compound  symmetry  case  functional  remark  result  experiment
SnGeSe$_2$  -  free-standing 2D crystal, in-plane ε$_{xx}$ = ε$_{yy}$ = +3.6%  rev-vdW-DF2  -  electron affinity 4.08 eV  -
tetragonal VHf$_2$NbO$_8$  I-4, tetragonal  -  TPSS  doubtful  hole mass (harmonic mean over directions) 3.794 m_e  -
rhombohedral ZrTiS$_4$  R-3m, rhombohedral  -  r2SCAN  -  lattice constant a 4.650 Å; lattice constant c 17.37 Å; density 4.095 g/cm³; mean distance to the nearest neighbour 2.497 Å  -
trigonal PbGe$_3$  P3m1, trigonal  -  LAK  doubtful: it includes the strain energy of another functional's geometry  formation energy 0.23 eV/atom  -
hexagonal SnS$_2$ (tin(IV) sulfide)  P6$_3$/mmc, hexagonal  -  LDA  doubtful  density of states within about 0.2 eV of the Fermi level 0.292 states/eV per atom  -
trigonal Sn$_3$Mo$_3$C$_4$Ge$_2$  P3m1, trigonal  -  LDA  doubtful: the average over energy may be far from the value at the Fermi level itself, and can even change the other way  density of states within about 0.4 eV of the Fermi level 0.397 states/eV per atom  -
CoAgAl  I4mm  -0.8% uniaxial strain along [001]  PET-OMAD-S (machine-learned potential)  -  volume 13.3 Å³/atom  -
Fe3S4  F-43m  -  r2SCAN  -  magnetic moment 0.43 μB/atom  Fe3S4 (Fd-3m): saturation moment per atom 0.4843 μB (powder, 10 K, magnetometry)